Simulation summary

We ran r²SCAN on BaSeI in Immm and found that its computed electronic band gap is 2.43 eV.
When UPb2 in No. 65 is calculated with r²SCAN+SOC, the mean density of states in a window of roughly ±0.2 eV centred on EF is 0.663 states/eV per atom, the highest spin magnetic moment among all atomic sites is 2.600 Bohr magnetons and the max. abs. orbital moment on a single atom is 1.474 Bohr magnetons.
We ran r²SCAN on MnFe2SiGe in No. 25 and found that its E_form is -0.10 eV/atom.
We ran SCAN on Ta2MoO8 in Cmm2 and found that its volume is 13.8 Å^3/atom.
We ran HSE06 on Ru2RhAgAl6 in No. 38 and found that its computed electronic band gap is 0.00 eV.
We ran rVV10 on C48H26N20 in P-1 (at 1.5 GPa) and found that its volume is 9.8 Å^3/atom. As measured, C48H26N20 (P-1) at ambient pressure has a volume of 10.90 Å³/atom (200 K, diffraction).
We ran PBEsol on LuSb2O4Cl in No. 123 (remark: without LO-TO splitting) and found that its top zone-centre optical mode is 557 1/cm.
When Sc8C4S2TeSe in No. 44 is calculated with PET-OMAD-S (machine-learned potential), the volume is 15.8 Å^3/atom.
When Ge5S3Te2 in No. 71 is calculated with HSE06, the computed minimum direct band gap is 0.159 eV.
When Ga3AlNP3 in No. 160 is calculated with PET-MAD-S 1.6 (machine-learned potential), the bulk elastic modulus is 94 GPa.
We ran vdW-DF-cx on NbCoSe2 in No. 115 (+3.6% biaxial strain in the (001) plane) and found that its mean density of states in a window of roughly ±0.2 eV centred on EF is 0.822 states/eV per atom, its mean Fermi speed is 1.611 10⁵ m/s, its spin polarisation in the vicinity of the Fermi level is -2.27 %, its highest spin magnetic moment among all atomic sites is 0.611 Bohr magnetons, its elastic strain energy is 25.01 meV atom⁻¹ and its mean in-plane normal stress in the tension-positive convention is 4.941 GPa.
When Cs3SF in No. 221 is calculated with r²SCAN, the volume is 36.1 Å^3/atom.
We ran MACE-MPA-0 (machine-learned potential) on Cu5Au2Al in No. 139 and found that its volume is 13.8 Å^3/atom.
When Cd2Sn2PSb3 in C2 (+2.4% biaxial strain in the (001) plane) is calculated with SOGGA, the elastic strain energy is 7.364 meV atom⁻¹ and the mean in-plane normal stress in the tension-positive convention is 1.615 GPa.
When Zr3PdNiCuAl3 in No. 174 (+1.5% biaxial strain in the (11-20) plane) is calculated with HSEsol+SOC, the mean density of states in a window of roughly ±0.2 eV centred on EF is 0.426 states/eV per atom.
When Fe5B2 in Cmmm is calculated with rVV10, the mean density of states in a window of roughly ±0.2 eV centred on EF is 0.628 states/eV per atom, the spin polarisation in the vicinity of the Fermi level is -7.44 %, the highest spin magnetic moment among all atomic sites is 2.441 Bohr magnetons, the magnetocrystalline anisotropy K per atom (K > 0 for an easy axis) is -0.063 meV atom⁻¹, the magnetocrystalline anisotropy energy per unit volume (positive values favor an easy axis) is -1.041 MJ/m³ and the M_orb for the most magnetic atomic species is 0.029 Bohr magnetons.
We ran PBEsol on BaCuPS4 in No. 82 and found that its volume is 25.2 Å^3/atom.
When rock salt lutetium bismuthide (-1.5% uniaxial strain along [001]) is calculated with PBEsol, the mean density of states in a window of roughly ±0.2 eV centred on EF is 0.153 states/eV per atom, the mean Fermi speed is 7.758 10⁵ m/s, the elastic strain energy is 3.371 meV atom⁻¹ and the applied uniaxial stress (σ > 0 for tension) is -2.459 GPa.
We ran HSE06 on Y4Cu4Se3STe4 in No. 6 (remark: doubtful) and found that its average electron effective mass is 0.62 m_0.
When C2N4O4S3 in No. 15 (at 4.5 GPa) is calculated with DSH, the computed electronic band gap is 3.26 eV.
When BaAg2SiSe2Te2 in No. 42 is calculated with PBEsol, the volume is 27.9 Å^3/atom.
We ran HISS on Hf6SnBi2 in P-62m (+3% uniaxial strain along [0001]) and found that its computed electronic band gap is 0.00 eV.
When Na2O in Pnma is calculated with optB88-vdW, the computed electronic band gap is 1.94 eV.
We ran rev-vdW-DF2 on CuBiO2 in No. 28 and found that its volume is 16.7 Å^3/atom.
When C3H5NS2 in No. 2 is calculated with rVV10, the average electron effective mass is 3.11 m_0.
We ran r²SCAN-L on La2AgAuO4 in No. 2 (+2% uniaxial strain along [010], other dimensions held) and found that its average electron effective mass is 0.68 m_0.
When AgAuBi8 in No. 21 is calculated with r²SCAN, the density ρ is 10.86 g/cm3, the average nearest-neighbor distance ⟨dNN⟩ is 2.954 Å, the unit-cell parameter a is 6.673 Å, the unit cell dimension b is 13.29 Å, the lattice parameter c is 6.813 Å and the mean bond length between the Bi site and its 4 nearest neighbours is 3.159 Å.
We ran PET-MAD-S 1.6 (machine-learned potential) on TaW2Mo3 in No. 139 and found that its elastic modulus C44 is 95.62 GPa, its Voigt-Reuss-Hill Poisson ratio ν_VRH is 0.301, its isotropic aggregate VP is 4.871 km/s, its transverse acoustic velocity vT in polycrystalline form is 2.600 km/s and its ΘD (elastic) is 342.1 K.
When carbon diselenide in No. 136 is calculated with HSE06+D3, the average electron effective mass is 1.22 m_0.
We ran B3LYP on SnPtS4 in P3m1 (-2% biaxial strain in the (0001) plane) and found that its computed electronic band gap is 2.00 eV.
We ran PBEsol+DMFT on cubic perovskite SrNbO3 (+1.6% biaxial strain in the (111) plane) and found that its maximum dynamically screened moment of a d shell in the paramagnetic state is 0.189 Bohr magnetons, its max. d-shell μ_inst is 1.494 Bohr magnetons and its mass enhancement m*/m is 1.220.
When AuCoS2 in No. 13 is calculated with PBEsol, the volume is 16.0 Å^3/atom.